At the DFT-HSE06 level, 6H-barium germanate [P6_3/mmc] shows a calculated least direct gap of 2.53 eV.
According to DFT-HSE06, CsK2As7P4 [P-1] has a calculated band gap of 2.17 eV.
According to DFT-r2SCAN, silver(II) oxide [P4_2/mmc] has a lowest plasma frequency of any direction of 2.90 eV, a resistivity times mean free path of 17.8 10⁻¹⁶ Ω m², a resistivity times mean free path, along the best axis of 12.6 10⁻¹⁶ Ω m², a resistivity times mean free path, along the worst axis of 22.4 10⁻¹⁶ Ω m² and a root-mean-square Fermi velocity of 3.76 10⁵ m/s.
According to DFT-r2SCAN, M-fergusonite samarium niobate has a static permittivity of 20.0. In the lab, it shows a static permittivity of 18.8 (ceramic, microwave frequency (GHz)).
According to DFT-PBEsol, Pt2CuAg [R-3m] has a net moment of 0.00 μB per atom.
According to DFT-PBE, Li3Pd2Tl [P4/mmm] has an energy of formation of -0.35 eV per atom.
According to r2SCAN+rVV10, tin(II) monofluorophosphate [Pnma] has a calculated band gap of 4.12 eV.
According to DFT-r2SCAN, ZrTa4H5 [Cccm] has a volume of 10.6 Å³ per atom.
At the r2SCAN+D4 level, AcGeTe4 [Pmn2_1] shows a calculated band gap of 0.00 eV.
At the DFT-r2SCAN level, Ba3SrSn3Si [Pmn21] shows a net moment of 0.00 μB per atom.
According to DFT-r2SCAN, SrGaSnH [P3m1] has a density of 5.20 g/cm³, an energy above competing phases of -9 meV/atom and a cohesive energy of 3.11 eV/atom.
According to DFT-r2SCAN, Nb2VSiC [Cmcm] has an energy of formation of -0.66 eV per atom.
According to DFT-r2SCAN, calcite-type indium borate (temperature: 300, carriers: electrons, doping: 19) has an electronic permittivity, as AMSET was given it of 3.4, a static permittivity, as AMSET was given it of 9.4, a polar phonon's effective energy of 50 meV and a longitudinal modulus, as AMSET was given it of 277 GPa.
At the DFT-r2SCAN level, LiPtBi [F-43m] (wavelength: 450, thickness: 10) shows a least plasma energy over polarisations of 6.49 eV, a reflectance at 450 nm of 33 %, a plasmonic quality −ε1/ε2 at 450 nm of 0.04, a lightness L* of 84, a redness a* of 2 and a yellowness b* of 30.
At the r2SCAN+rVV10 level, KMn2PSe [I4mm] shows a density-of-states mass of the electrons of 2.45 mₑ, an electron mass in the lightest direction of 1.55 mₑ, an electron mass in the heaviest direction of 1.84 mₑ, an electrons' distance to the next band at their edge of 0.28 eV, a density-of-states mass of the holes of 1.70 mₑ and a hole mass in the lightest direction of 0.32 mₑ.
According to r2SCAN+rVV10, K4Ti3O6F4 [Fmm2] has a volume of 13.3 Å³ per atom.
At the DFT-HSE06 level, silver aluminum sulfide [P-4m2] shows a calculated band gap of 2.74 eV. Experimentally, AgAlS2 (I-42d) has a band gap of 3.13 eV (single crystal, room-temperature gap).
According to r2SCAN+rVV10, averaged at 300 K, Cd5Te4Cl2 [P4_2/nmc] has a mean hole mass of 0.78 mₑ.
At the r2SCAN+rVV10 level, Hf3Ta3CoTe2 [P-62m] shows a highest plasma frequency of any direction of 3.51 eV and a difference between the highest and the lowest plasma frequency of 1.32 eV.
At the r2SCAN+D4 level, AsTe2O6F [Pmn2_1] shows a density of 4.82 g/cm³ and an energy above competing phases of 47 meV/atom.
According to r2SCAN+rVV10, zirconium trichloride [P6_3/mcm] has a volume of 26.2 Å³ per atom. In experiments on ZrCl3 (C2/m), the volume is 40.84 Å³/atom (diffraction).
According to DFT-PBEsol, LiPdH [P4/mmm] has a phonon-limited resistivity at 300 K along the best direction of 2.62 μΩ cm, a ratio of the highest to the lowest resistivity by direction of 1.85, a phonon-limited resistivity at 77 K by Ziman's formula of 0.36 μΩ cm, a rise of the phonon-limited resistivity with temperature at 300 K of 0.53 % per K, a Drude lifetime of the electrons at 300 K of 27.7 fs and a plasma energy in PBEsol of 6.84 eV.
According to isotropic Eliashberg theory in PBEsol, rock salt titanium carbide [Fm-3m] has a superconducting temperature by isotropic Eliashberg theory of 0.0 K. When it is measured, the superconducting temperature is 1.1 K (rock salt).
At the DFT-r2SCAN level, CBTSe [I222] shows a calculated band gap of 0.70 eV. In the lab, BaCu2SnSe4 (orthorhombic, Ama2) shows a band gap of 1.72 eV.
At the DFT-r2SCAN level, LiCa2PdH6 [P4/mmm] shows a volume of 10.0 Å³ per atom.
According to DFT-HSE06, mercury(II) orthoborate [R-3c] has a calculated least direct gap of 4.16 eV.
At the DFT-r2SCAN level, 1T-zirconium ditelluride shows a plasmonic quality −ε1/ε2 at 250 nm of 0.09, a reflectance at 250 nm of 44 %, a transmittance of daylight through a film 10 nm thick of 61 % and a contrast of the reflectance between polarisations at 250 nm of 3 points.
According to r2SCAN, from the optical spectrum, Li4H3 [R3m] has a plasma energy of the free electrons of 3.08 eV.
According to DFT-r2SCAN, KB6 [Pm-3m] has a highest zone-centre line's slope with pressure of 12.17 cm⁻¹ per GPa, a highest zone-centre line's Grüneisen parameter of 1.39, a highest Raman-active line's slope with pressure of 12.17 cm⁻¹ per GPa, a least Grüneisen parameter of a zone-centre line above 50 cm⁻¹ of -0.11, a bulk modulus under hydrostatic pressure of 140 GPa and a highest vibration at Γ, without the longitudinal shift of 1224 cm⁻¹.
At the DFT-r2SCAN level, Ag2PdO2 [Immm] shows a calculated band gap of 0.26 eV.
At the DFT-PBEsol level, La3PtCd5 [P-62m] shows an energy of formation of -0.46 eV per atom.
At the r2SCAN, for the best-conducting or the mean polarisation level, Y2Mo3Sn4 [P2_1/c] (remark: above a zero of ε1 at 0.11 eV that is too damped to count) shows an energy of the lowest plasmon for the best-conducting or the mean polarisation of 16.64 eV.